Calculated properties

[r2SCAN] LaRuSn [#12]: volume = 24.2 Å³ per atom
[HSE06] Al2PbS4 [#125]: volume = 23.2 Å³ per atom
[PBEsol] NTiZr2 [#194]: volume = 16.3 Å³ per atom
[MACE-MPA-0 (machine-learned potential)] Hf3NbPt4Ge4 [Pm]: volume = 16.8 Å³ per atom
[r2SCAN] ordered Ta0.75Nb0.25Mo [#229]: volume = 16.6 Å³ per atom
[r²SCAN+D3(BJ)] BiInO3 [#161]: volume = 14.3 Å³ per atom; vs experimental value: BiInO3 (Pna21): volume 13.99 Å³/atom (diffraction)
[PET-OMat-S (machine-learned potential)] F8Ni2SrZn [#65]: volume = 13.6 Å³ per atom
[r2SCAN] Al4AuSc5 [#123]: volume = 19.3 Å³ per atom
[PET-OMAD-S+D3(BJ) (machine-learned potential)] ordered GaTe0.625S0.375 [#6]: volume = 25.2 Å³ per atom
[r²SCAN+D3(BJ)-ATM] GaPdRuZr [#119]: volume = 15.7 Å³ per atom
[PET-OMat-S (machine-learned potential)] EuCu2Ga2 [P4/nmm]: volume = 18.3 Å³ per atom
[r2SCAN] As5Ga8N3 [#139]: volume = 15.7 Å³ per atom